First-principles data

Sr4GeSi3O8(OH)8 in P2 by DD-r2SCANH with spin-orbit coupling -> calculated energy band gap 8.60 eV
Al3TaN4 in P63mc by DD-r2SCANH with spin-orbit coupling -> difference between the lowest direct and fundamental band gaps (E_dir − E_g) in DD-r2SCANH 0.00 eV
NiAs-type magnesium telluride by SCAN -> volume per atom 26.1 Å^3/atom; vs measured: MgTe (P63mc): volume = 33.00 Å³/atom (diffraction)
FePd2Au2 in No. 139, (001) face by r2SCAN -> work function φ 5.04 eV
Zn2SiSe4 in No. 82 by HSE06 -> calculated energy band gap 2.82 eV
Co2Th3N5 in No. 71 by HSE06 -> calculated energy band gap 0.00 eV
TaMo2C3 in P63/mmc by PBEsol -> formation energy -0.33 eV per atom
Ba6Y6RhPd24Zn8 in No. 160 by r2SCAN -> modulus of rigidity (G) 31 GPa, elastic modulus (E) 84 GPa
MgSc6C2O6 in No. 225 by r2SCAN -> incompressibility 176 GPa
Ti6ON2 in No. 162, neutral N vacancy (VN), N-rich limit by r2SCAN -> formation enthalpy 4.32 eV
Fe2Rh3Zn in No. 164, (10-12) face by r2SCAN -> surface energy 2.21 J m-2
La2O3 in P63mc by r2SCAN -> volume per atom 16.4 Å^3/atom; vs measured: La2O3 (Ia-3): volume = 18.62 Å³/atom (diffraction)